Simulation summary

crystal, space group, case, functional, remark, result, experiment
Heusler Pd₂MnSn, -, neutral Mn vacancy (V_{Mn}), DFT (r2SCAN), -, change in total supercell magnetisation on introducing a vacancy -4.5 μ_B, -
Cs₃CdTe₃, "P1̄, triclinic", -, r2SCAN+rVV10, -, shear modulus 6 GPa; E 16 GPa, -
InAl4Sb5, Imm2, (100) surface, the study of adsorption in HSE06+D4 (starting from r2SCAN+rVV10's structures), -, E_ads(H) from HSE06+D4 0.49 eV, -
pyrochlore lutetium stannate, -, "neutral O vacancy (V_{O}), oxygen-rich environment", DFT (r2SCAN), -, E_f 3.9 eV, -
beta-Ca₃Al₂N₄, -, -, r2SCAN+rVV10, -, bulk modulus B 124 GPa, -
lead aluminate (PbAl₂O₄), "Ama2, orthorhombic", -, DFT (r2SCAN), -, bulk modulus B 74 GPa, -
Pt₃Sn₂, "Cmcm, orthorhombic", -, DFT (r2SCAN), -, formation enthalpy -0.5 eV/atom, -
LaRh₅P₂, "Immm, orthorhombic", -, DFT (r2SCAN), -, theoretical density 9.45 g/cm3; energy relative to competing phases 1 meV per atom; atomisation energy per atom 5.66 eV/atom; Fermi-level density of states 0.56 per eV per atom, -
HgCd7Si8As4P12, P1, -, r2SCANh, -, cell volume per atom 22 Å³ per atom, -
Pb3Si2O7, R-3c, -, DFT (r2SCAN), -, bulk modulus B 30 GPa, -
Mg₂PdCd₂, "I4/mmm, tetragonal", "neutral Cd vacancy (V_{Cd}), cadmium-rich environment", DFT (r2SCAN), -, E_f 0.5 eV, -
La₃AlSn₃, "Cmcm, orthorhombic", -, DFT (r2SCAN), -, bulk modulus B 54 GPa, -
Hf5TaGe4, P4/m, (211) surface, DFT (r2SCAN), -, WF 4.0 eV, -
Sc2CoIr5B2, P4/mbm, "(210) surface, no spin", DFT (r2SCAN), -, surface energy σ 2.5 J/m^2, -
Mo₂Ga₂C(0001) surface, "P6₃/mmc, hexagonal", slab: large, "learned potential, on a structure that it relaxed and DFT didn't", -, "MLIP adsorption energy of C (MLIP-relaxed structure, no DFT relaxation) 2.21 eV; MLIP adsorption energy of O (MLIP-relaxed structure, no DFT relaxation) -0.31 eV; MLIP-predicted adsorption energy difference (C minus O) at the MLIP-optimized geometry without DFT reoptimization 2.51 eV", -
YInTe₃, "R3m, rhombohedral", -, hybrid DFT (HSE06), -, computed direct gap Eg^dir 1.03 eV; computed band gap including spin-orbit coupling 0.72 eV, -
EuCuH₃, "Pm3̄m, cubic", -, DFT (r2SCAN), -, largest local moment 6.72 μ_B; Js 1.63 T; absolute spin polarisation at the Fermi level 7 %; energy advantage of parallel spin alignment over the best alternative arrangement 24 meV per magnetic atom, -
(NH₃OH)₂C₄O₄N₁₀·H₂O, "P1̄, triclinic", -, hybrid DFT (HSE06), -, computed direct gap Eg^dir 2.60 eV, -
RhSn₁₁O₂₄, "Pmmm, orthorhombic", -, DFT (r2SCAN), -, shear modulus 95 GPa; E 247 GPa, -
aluminum antimonate (AlSbO₄), "Cmmm, orthorhombic", (010) face, the study of adsorption in HSE06 (starting from r2SCAN's structures), at this coverage, HSE06 ΔE_ads(H) 1.26 eV, -
orthorhombic MnCoGe, -, -, DFT (r2SCAN), -, Js 1.20 T; absolute spin polarisation at the Fermi level 84 %, "saturation moment per atom = 1.387 μB (polycrystal, 5 K, SQUID magnetometry)"
Sr3Ni2O6, I4/mmm, (001) surface, DFT (r2SCAN), "on (001), next to O and Sr", dissociation barrier of adsorbed H₂ (r2SCAN) 0.46 eV; kinetic barrier to dissociative adsorption of H₂ gas with the r2SCAN meta-GGA 0.372 eV; r2SCAN transition-state energy for H₂ dissociation 0.37 eV, -
KCuO, "I4/mmm, tetragonal", -, DFT (r2SCAN), -, self-trapping energy for holes 0.20 eV; depth of the in-gap state of the self-trapped hole 0.54 eV, -
Zr₂ZnN, "Cmcm, orthorhombic", -, "r2SCAN, harmonic", -, "min. optical phonon freq. at Γ (DFT-r2SCAN, neg. if imag.) 107 cm-1; max. phonon frequency at q = 0 (r2SCAN, without NAC) 537 cm-1; min. cell-doubling phonon freq. (r2SCAN, imaginary as negative) 31 cm-1; max. imag. phonon freq. (r2SCAN, listed as negative, 0 if none) 0 cm-1; maximum phonon wavenumber at the r2SCAN level 581 cm-1; average phonon frequency (r2SCAN) 246 cm-1", -
Lu₁₆NbV₁₅O₆₄, "I4̄m2, tetragonal", -, hybrid DFT (HSE06), -, computed band gap including spin-orbit coupling 4.53 eV, -
BaAg₅Al₇, "Imm2, orthorhombic", -, DFT (r2SCAN), -, shear modulus 48 GPa; E 120 GPa, -
ZnSn₂O₅, "Cmcm, orthorhombic", -, hybrid DFT (HSE06), -, computed VBM–CBM gap 2.7 eV, -
Ag₂TeBr₆, "R3̄, rhombohedral", -, r2SCAN+rVV10, -, bulk modulus B 19 GPa, -
10H-SiC, P3m1, interstitial Zn, "r2SCAN, against HSE06's band edges", -, defect donor level below the conduction band edge 0.14 eV; ionisation energy of the defect's deepest level with respect to the closer band edge 0.38 eV, -
Hg8Cd3RuTe12, P1, (100) surface, r2SCAN+rVV10, -, surface energy σ 0.3 J/m^2, -
Ca₄ZnO₅(101̄10) surface, "R3̄m, rhombohedral", against: CdTe, "band alignment (HSE06, as a correction to r2SCAN+rVV10)", -, "conduction-band discontinuity with respect to CdTe (HSE06 hybrid functional, lowest-energy surface) 3.94 eV; HSE06 valence band offset (hole barrier) from CdTe at the most stable surface -0.53 eV; HSE06 limiting barrier height for carriers from CdTe -0.53 eV", -
YS2, C2/m, -, DFT (r2SCAN), -, electronic part of the relative permittivity at the r²SCAN level 6.21, -